Calculated properties

Task: estimate the rev-vdW-DF2 result for 2H-NbSe2 in P63/mmc.
Answer: volume 21.4 Å³/atom
When NbSe2 (P63/mmc) is measured, the volume is 21.44 Å³/atom (diffraction).

Task: estimate the PET-OMat-S (machine-learned potential) result for NiRhCuAl in Pmm2.
Answer: volume 12.6 Å³/atom

Task: estimate the DFT (PBEsol) result for ordered Hg₀.₄Mg₀.₃Zn₀.₃S₀.₄Te₀.₆ in Pm.
Answer: volume 28.3 Å³/atom

Q: What does DFT (PBEsol) give for MoReS2Te2 in Imm2?
A: The volume is 21.2 Å³/atom.

Q: What does DFT (LDA) give for cobalt monoaluminide in R3̄m?
A: The volume is 10.9 Å³/atom.

Task: estimate the DFT (r2SCAN) result for YScInN₃ in I4mm.
Answer: volume 13.0 Å³/atom

Q: What does DFT (PBEsol) give for ordered PbSi₁.₅Ge₂.₅ in C2?
A: The volume is 24.7 Å³/atom.

Task: estimate the DFT (LDA) result for Ge₃Hf₃N₈ in C2.
Answer: volume 12.1 Å³/atom

Q: What does DFT (r2SCAN) give for ordered In₂Sc₀.₅Al₀.₅As₂N in P3m1?
A: The volume is 22.7 Å³/atom.

Q: What does PET-OMat-S (machine-learned potential) give for NiCu₃ in C2/m?
A: The volume is 11.5 Å³/atom.

Q: What does DFT (LDA) give for ordered Al₀.₅Ga₀.₅P in Pmmn?
A: The volume is 16.0 Å³/atom.

Task: estimate the PET-OMat-S (machine-learned potential) result for SnGeTe2 in Cm.
Answer: volume 30.8 Å³/atom

Q: What does DFT (PBE) give for W in Im-3m?
A: The volume is 16.0 Å³/atom.
Measurements on W (Im-3m) find a volume of 15.85 Å³/atom (298 K, diffraction).

Task: estimate the SevenNet-0 (machine-learned potential) result for ordered Sn₀.₅Si₀.₂₅Ge₀.₂₅O₂ in Immm.
Answer: volume 10.7 Å³/atom

Q: What does revPBE give for ordered KTa₀.₅Nb₀.₅O₃ in P4/mmm?
A: The volume is 13.3 Å³/atom.

Q: What does PW91 give for cubic calcium metastannate?
A: The volume is 13.3 Å³/atom.
In the lab, it shows a volume of 12.28 Å³/atom (diffraction).

Q: What does MACE-MPA-0 (machine-learned potential) give for HfCoNiSi₂ in I4̄m2?
A: The volume is 13.6 Å³/atom.

Task: estimate the PET-MAD-S 1.6+D3(BJ) (machine-learned potential) result for ordered NbBr₃.₅Cl₀.₅ in Cm.
Answer: volume 28.5 Å³/atom

Q: What does EAM (force field) give for Ti in Im-3m?
A: The volume is 17.8 Å³/atom.
Measurements on it find a volume of 17.68 Å³/atom (298 K, diffraction).

Q: What does DFT (PBE) give for Sr₄MoRuO₈ in Cmmm?
A: The volume is 14.1 Å³/atom.

Q: What does SevenNet-0 (machine-learned potential) give for In₂GaAl₃N₆ in P31m?
A: The volume is 12.5 Å³/atom.

Task: estimate the DFT (PBEsol) result for MgLa₂O₄ in I4/mmm.
Answer: volume 13.3 Å³/atom

Q: What does SevenNet-0 (machine-learned potential) give for NdB₄C₂ in P4/mmm (remark: doubtful: it relaxed to a cell whose proportions differ from the given one's by over 8%)?
A: The volume is 9.7 Å³/atom.

Task: estimate the PBE+D3(BJ) result for MgNSe₃ in R3̄.
Answer: volume 19.7 Å³/atom

Task: estimate the DFT (PBEsol) result for trigonal yttrium oxide fluoride.
Answer: volume 12.9 Å³/atom
Measurements on it find a volume of 13.10 Å³/atom (diffraction).

Task: estimate the DFT (PBEsol) result for ordered LaAl₀.₅Ga₀.₅O₃ in C2/m.
Answer: volume 11.2 Å³/atom

Q: What does DFT (r2SCAN) give for Hf₃Co₂Si₃ in Cmcm?
A: The volume is 14.9 Å³/atom.

Q: What does DFT (PBEsol) give for PbSi2Ge3 in I-4m2?
A: The volume is 24.3 Å³/atom.

Task: estimate the MACE-MPA-0 (machine-learned potential) result for γ′-tetrairon mononitride in Pm3̄m.
Answer: volume 10.8 Å³/atom
Measurements on Fe4N (P-43m) find a volume of 10.89 Å³/atom (diffraction).

Task: estimate the EAM (force field) result for gold in Im3̄m.
Answer: volume 17.0 Å³/atom
Experimentally, Au (Fm-3m) has a volume of 16.88 Å³/atom (293 K, diffraction).

Task: estimate the DFT (PBEsol) result for cubic antiperovskite Ca₃PbO.
Answer: volume 22.2 Å³/atom
As measured, it has a volume of 22.77 Å³/atom (diffraction).

Q: What does WC give for corundum-type dititanium trioxide in R3̄c?
A: The volume is 10.2 Å³/atom.
In experiments on it, the volume is 10.44 Å³/atom (diffraction).